First-principles data

Compound  Symmetry  Case  Theory  Remark  Result  measured
Ba3HfTi2O9  Cmmm  uniaxial strain ε = +1% along [100]  PBE  -  longest distance from Hf to its first shell of neighbours 2.114 Å; mean transverse strain -0.220 %  -
La2Li3Ag  R-3m  -  PBEsol  -  lattice constant a 5.577 Å; lattice constant c 15.34 Å; density 4.900 g/cm³; mean distance to the nearest neighbour 2.988 Å  -
PtPI  -  two-dimensional structure, +4% in-plane biaxial strain  PBE  -  calculated smallest direct gap 1.150 eV  -
Hf2NTe  Pmm2  -  LDA  -  volume 16.9 Å³/atom  -
AlGaN2  P4/mmm  +1% strain along [110], no Poisson relaxation  r2SCAN  -  static dielectric constant 31.5  -
Pb2NbZrO6  P4/mmm  -  PBE  without LO-TO splitting  highest zone-center phonon frequency 641 cm-1  -
HfO2  Pca21  -  PET-OMat-S (machine-learned potential)  -  volume 11.2 Å³/atom  HfO2 (P21/c): volume = 11.53 Å³/atom (diffraction)
PbCdSSe  Pmm2  -  PET-OMAD-S (machine-learned potential)  -  bulk modulus 34 GPa  -
ZrHfN2  P4/mmm  -  PBEsol  -  density of states within about 0.2 eV of the Fermi level 0.300 states/eV per atom; mean Fermi velocity 10.43 10⁵ m/s; shear modulus (Hill average) 167.2 GPa; Young's modulus (Hill average) 417.8 GPa; elastic constant C11 496.7 GPa; elastic constant C12 234.8 GPa  -
NaMnAs  P4/nmm  -1.2% equibiaxial strain in (110)  PBEsol  -  volume 18.7 Å³/atom  unstrained NaMnAs (P4/nmm): volume = 20.87 Å³/atom (diffraction)
Cs6OI4  R-3c  -  MACE-MPA-0 (machine-learned potential)  -  shear modulus (Hill average) 5.09 GPa; Young's modulus (Hill average) 12.95 GPa; elastic constant C11 16.35 GPa; elastic constant C12 5.90 GPa; elastic constant C13 4.77 GPa; elastic constant C33 21.90 GPa  -
plumbous bromide  Cmce  -  PBE0@PBE  doubtful: a label or description may not fit the structure that was computed  calculated smallest direct gap 4.109 eV  PbBr2 (Pnma): optical gap = 3.97 eV (8 K, polarized reflectance)
B5N2P3  Imm2  -  PBEsol  -  volume 9.1 Å³/atom  -
PtPd3Si4  Pm  -  PET-OMat-S (machine-learned potential)  -  lowest optical phonon at the zone centre (negative if imaginary) 61.61 cm⁻¹  -
NaMgVO4  Cmcm  +2% strain along [001], no Poisson relaxation  PET-OMAD-S (machine-learned potential)  -  energy relative to the unstrained cell 2.428 meV/atom; uniaxial stress, positive in tension 3.161 GPa  -
CuBiF4  Cmmm  -  RPBE  doubtful: it relaxed to a cell whose proportions differ from the given one's by over 8%  net magnetic moment 0.01 μB/atom  -
metallic silver  -  -  PBE  -  Poisson's ratio (Hill average) 0.363; longitudinal speed of sound in a polycrystal 3.561 km/s; transverse speed of sound in a polycrystal 1.652 km/s; elastic Debye temperature 212.1 K  Poisson's ratio = 0.37 (polycrystal, 295 K), longitudinal speed of sound = 3.6 km/s (isotropic), transverse speed of sound = 1.61 km/s (isotropic), Debye temperature = 216 K (from elastic constants, from sound velocities)
Sn3STe2  P-3m1  -1% uniaxial strain along [0001]  PBE  -  volume 29.9 Å³/atom  -
SnSiO4  P21  +0.75% uniaxial strain along [001]  PBEsol  -  longest distance from O to its first shell of neighbours 1.641 Å  -
Si2CGe  Pmm2  -  LDA  -  density of states within about 0.2 eV of the Fermi level 0.122 states/eV per atom  -
dimanganese phosphide  P-62m  non-spin-polarized  PBEsol  doubtful: the average over energy may be far from the value at the Fermi level itself, and can even change the other way  density of states within about 0.2 eV of the Fermi level 1.110 states/eV per atom  -
B3AlIn2N6  P31m  -  r2SCAN  without LO-TO splitting  highest zone-center phonon frequency 1105 cm-1  -
Ti2S3Se  -  two-dimensional structure  LDA  doubtful  work function 5.83 eV  -
In2PAs  P3m1  -  HSE06+D3(BJ)  -  calculated band gap 0.91 eV  -